Computed values

- TeO2 (tellurium(IV) oxide) in P43212, (100) face, 9.6 Å slab: DFT (PBEsol) electron affinity 3.03 eV
- α-cristobalite silicon dioxide(100), 5.0 Å slab: MS2 electron affinity 2.45 eV; vs experiment: SiO2 (phase not stated): electron affinity 0.9 eV
- Ge3SSeTe(010) in Cm, 6.0 Å slab: DFT-LDA electron affinity 4.33 eV
- AlGaInN3(11-20) in P3m1, 9.8 Å slab: DFT (PBEsol) electron affinity 4.35 eV
- zincblende indium(III) phosphide(110) in F-43m, 12.6 Å slab: DFT (PBE) electron affinity 4.18 eV; vs experiment: electron affinity 4.4 eV ((110) face, derived from the photoelectric threshold)
- rocksalt magnesia(110), 7.4 Å slab: rev-vdW-DF2 electron affinity 3.14 eV; vs experiment: MgO (rocksalt, Fm-3m): electron affinity 0.85 eV (300 K)
- LiAg3Cl4 in C2/m, (100) surface, 19.1 Å film: DFT (PBE) electron affinity 4.43 eV
- Ga4In2S5Se, neutral S-site vacancy (site 1 of 5) in a sheet, supercell size: 36 atoms: DFT (PBE) (remark: doubtful) electron affinity 4.80 eV